Computed values

Formula; Symmetry; Functional; Average volume per atom [A^3/atom]; observed
Pd4BaB; No. 62; SevenNet-0 (machine-learned potential); 18.2; -
In4PdLa; No. 63; r²SCAN+rVV10; 23.7; -
MnFeAu8Zn6; I4/mmm; MACE-MPA-0 (machine-learned potential); 16.1; -
ZrScIr3In2; Pm; MACE-MPA-0 (machine-learned potential); 19.0; -
GaNi2Ta; No. 225; DFT-r2SCAN; 13.0; volume = 13.05 Å³/atom (diffraction)
In3Hg2Ag3Te2Se6; No. 1; r²SCAN+D4; 29.4; -
AuY5Se4; No. 87; DFT-r2SCAN; 24.5; -
PtLi6; C2/m; PET-OMat-S (machine-learned potential); 15.9; -
Cu3Pd; No. 194; DFT-PBEsol; 12.2; Cu3Pd (P4/mmm): volume = 12.50 Å³/atom (diffraction)
GaPtLa2; No. 11; PET-MAD-S 1.6 (machine-learned potential); 26.7; -
Pb2Si5Ge3O18; No. 6; MACE-MPA-0 (machine-learned potential); 13.0; -
Bi3AsS3; P21/m; DFT-PBEsol; 26.4; -